DFT results

PbVO3 [I41md, #109] / r²SCAN+rVV10 / largest local moment: 0.41 μB / saturation magnetization: 0.09 T / modulus of the electron spin polarization P(EF): 82 % / energetic preference for ferromagnetism over the lowest-lying alternative ordering: 8 meV per magnetic atom
MnCrSBr2 [Cm, #8] / r²SCAN+rVV10 / largest local moment: 4.35 μB / saturation magnetization: 0.00 T / energetic preference for ferromagnetism over the lowest-lying alternative ordering: -33.3 meV per magnetic atom
NaZnMnI5 [R3] / r2SCAN / largest local moment: 4.37 μB / saturation magnetization: 0.00 T / energetic preference for ferromagnetism over the lowest-lying alternative ordering: -1 meV per magnetic atom
Tl2AgFeF6 [Fm-3m, #225] / r2SCAN / largest local moment: 3.98 μB / saturation magnetization: 0.00 T / energetic preference for ferromagnetism over the lowest-lying alternative ordering: -11 meV per magnetic atom
antiperovskite Co4N / r2SCAN / largest local moment: 2.15 μB / saturation magnetization: 1.58 T / modulus of the electron spin polarization P(EF): 78 % / energetic preference for ferromagnetism over the lowest-lying alternative ordering: 120 meV per magnetic atom; vs observed: Co4N (Pm-3m): ordered moment 1.43 μB (film, for Co, 300 K, XMCD)
Cs2MnMoF6 [P2/c, #13] / r²SCAN+U / largest local moment: 4.24 μB / saturation magnetization: 0.00 T / energetic preference for ferromagnetism over the lowest-lying alternative ordering: -127 meV per magnetic atom
hexagonal BaVS3 [P63/mmc, #194] / r2SCAN / largest local moment: 1.13 μB / energetic preference for ferromagnetism over the lowest-lying alternative ordering: 11 meV per magnetic atom
CsMn2Be2As3 [Pmma, #51] / r²SCAN+rVV10 / largest local moment: 3.89 μB / saturation magnetization: 0.00 T / energetic preference for ferromagnetism over the lowest-lying alternative ordering: -338 meV per magnetic atom